DFT results

Task: estimate the VASP (RPBE) result for Pd on Ir(111) at 110 °C.
Answer: d-band center relative to the Fermi level -2.02 eV, min. ΔE_ex with the 2nd layer 0.57 eV, M–CO stretching frequency of atop CO 430 cm-1 and CO* coverage 0.46 ML

Task: estimate the r²SCAN result for monoclinic Cd(HF)(AsF6)2 (space group P2_1/c).
Answer: net magnetization 0.00 μB per atom

Q: What does r²SCAN give for trigonal Zn2Th5As2N6 (space group P-3m1)?
A: The area-averaged γ of the equilibrium crystal shape (ECS) is 0.74 J/m^2, the equilibrium morphology flatness is 1.62, the elongation of the Wulff shape is 1, the equilibrium morphology sphericity is 0.83 and the energy of formation for a particle 5 nanometres in size is -1.421 eV atom⁻¹.

Q: What does r2SCAN+D4 give for 1T-silicon ditelluride?
A: The E_exf per unit area is 15.7 meV Å⁻² and the exfoliation energy E_exf (dispersion term omitted) is 4.5 meV Å⁻².

Q: What does r2SCAN+D4 give for a (001)-oriented tetragonal thorium nitride chloride surface (space group P4/nmm)?
A: The surface formation energy is 0.36 J/m^2.

Q: What does GGA-PBE give for hexagonal ScMgGa intermetallic (space group P-62m)?
A: The ΔE_f is -0.42 eV atom⁻¹.

Q: What does r²SCAN give for the (110) surface of Ca2SmMg4Ge4 (space group Immm)?
A: The surface formation energy is 0.88 J/m^2.

Task: estimate the r²SCAN result for rhombohedral RbLuO2 (rubidium lutetium oxide) (space group R-3m).
Answer: mean atomic volume 16.2 Å^3/atom
As measured, RbLuO2 (R-3m) has a volume of 15.98 Å³/atom (diffraction).

Task: estimate the r²SCAN result for La2TiN2S2 (space group I4/mmm) (no spin).
Answer: ΔE_f -2.14 eV atom⁻¹

Task: estimate the r²SCAN result for Si: silicon with 3 C, 1 O and 1 H added, in charge state −1, structure 78bf70.
Answer: energy relative to the starting structure -3.46 eV

Task: estimate the VASP (PBEsol with hybrid band edges) result for GaAs with Zn impurities at 10^19 cm⁻³, grown at 875 °C under conditions corresponding to 0.5 on a scale from anion-poor (0) to anion-rich (1).
Answer: log10 of the free hole concentration p in cm⁻³ 19.00, base-10 logarithm of the compensating charge per cubic centimeter 15.55, log₁₀ of the solute saturation concentration in cm⁻³ 20.06 and supersaturation Δμ -0.484 eV

Q: What does our DFT code (r2SCAN) give for AlSb–AlAs mixed crystal with 45% AlAs and Be impurities at a density of 10^17.4 cm⁻³ (growth conditions: 900 °C, anion share 0.25)?
A: The log10 of the free hole concentration p in cm⁻³ is 17.34, the log₁₀ of the solute saturation concentration in cm⁻³ is 19.35 and the supersaturation Δμ is -0.730 eV.

Q: What does r²SCAN give for SrTiRh (space group P4/nmm)?
A: The crystal density is 5.00 g/cm³, the energy of cohesion is 4.43 eV atom⁻¹ and the DOS at E_F is 0.989 per eV per atom.

Q: What does GGA-PBE give for V Σ5(310) GB + B + Be?
A: The grain boundary energy is -0.698 J/m^2, the segregation energy E_seg is -1.65 eV per solute, the Rice–Wang embrittling potency is -0.937 eV per solute and the energy of segregation of the least tightly bound solute is -0.837 eV.

Task: estimate the the learned potential PET-MAD, at its own relaxed structure and not DFT's result for orthorhombic BaIrBe intermetallic (space group Cmce).
Answer: equilibrium volume predicted by a machine-learned interatomic potential 23.05 Å^3/atom, ML-potential energy of formation for structures optimised with the same potential -0.293 eV atom⁻¹ and machine-learned force field energy above the hull of competing phases at MLFF-optimised geometries 155 meV/atom

Task: estimate the r2SCAN+rVV10 result for the (0001) surface of hexagonal Sr2CuSi (strontium copper silicide) (space group P6_3/mmc).
Answer: surface formation energy 0.44 J/m^2

Task: estimate the r²SCAN result for hexagonal ZnIn2Ga2O7 (zinc indium gallium oxide) (space group P-6m2).
Answer: mean atomic volume 11.6 Å^3/atom

Q: What does our DFT code (r2SCAN) give for MoTe2, doped with 10^18.5 cm⁻³ Sb, grown at 650 °C with anion share 0 (remark: an upper limit)?
A: The base-10 logarithm of the compensating charge per cubic centimeter is 12.

Task: estimate the r²SCAN result for monoclinic monocalcium aluminate (space group P2_1/m).
Answer: ε_elec from r2SCAN 3.00

Q: What does r²SCAN give for MgRhF5 (space group C2/c)?
A: The net magnetization is 0.00 μB per atom.

Q: What does drift-diffusion with the PBEsol/HSE06 barrier give for the TaC–HfO2–SiO2 trilayer (HfO2 thickness 1.8 nm, SiO2 thickness 0.7 nm, cap-plane Ti count 1, O-plane N count 2)?
A: The threshold voltage is 0.336 V.

Q: What does r²SCAN give for a hydrogen interstitial defect (H(i)) in rhombohedral Ca2YAcNi8 intermetallic (space group R3m)?
A: The H binding energy (one added atom) is 0.49 eV and the relaxation volume Ω_rel of an interstitial hydrogen atom is 4.9 Å³.

Q: What does r²SCAN give for orthorhombic platinum digermanide (space group Pnnm)?
A: The ΔE_f is -0.32 eV atom⁻¹.

Task: estimate the HSE06+D3 result for CaPbHg6Cl18 (space group C2).
Answer: theoretical electronic band gap 2.49 eV

Q: What does r²SCAN give for rhombohedral mercury(II) orthoborate (space group R-3c)?
A: The theoretical electronic band gap is 3.10 eV.

Task: estimate the r2SCAN+rVV10 result for the (111) surface of cubic ScPd2Pb intermetallic (space group Fm-3m).
Answer: surface formation energy 1.48 J/m^2

Q: What does r2SCAN+rVV10 give for the (10-12) surface of hexagonal BaCuAs (barium copper arsenide) (space group P6_3/mmc)?
A: The surface formation energy is 0.80 J/m^2.

Q: What does VASP (PBEsol) give for SnO, doped with 10^18.75 cm⁻³ Tl, grown at 300 °C with anion share 1 and 10^0 bar of hydrogen (remark: hydrogen from H2 or its compound with the anion, whichever gives it the lower chemical potential; an upper limit)?
A: The base-10 logarithm of the compensating charge per cubic centimeter is 12.

Q: What does r²SCAN give for a (100)-oriented orthorhombic Hf4CS surface (space group Pnma)?
A: The surface formation energy is 1.33 J/m^2.

Task: estimate the r2SCAN ΔSCF with a full core hole result for the sulfur-bridged silicon dimer terminated by NC– (left) and –F (right) at a strain of +1.5%.
Answer: shift of the nitrogen 1s core level -1.23 eV and Si 2p core-level shift of the right atom 1.28 eV

Q: What does VASP (PBE, half hole) give for a +0.5% strained surface of H–Si–O–Si(O)–NH2 dimers?
A: The ΔBE(Si 2p, left atom) is 1.21 eV and the Si 2p core-level shift of the right atom is 1.84 eV.

Q: What does RPBE give for the (001) surface of orthorhombic Ba2Ge (barium germanide) (space group Pnma)?
A: The RPBE energy barrier for dissociative chemisorption of NH3(g) is 0.36 eV, the activation barrier E_a for NH3(ads) dissociation calculated with the RPBE functional is 0.77 eV, the E_TS for NH3 dissociation in RPBE is 0.36 eV, the RPBE E_ads(NH3, molecular) is -0.41 eV and the DFT-RPBE energy of side-by-side NH3 dissociation products is -0.83 eV.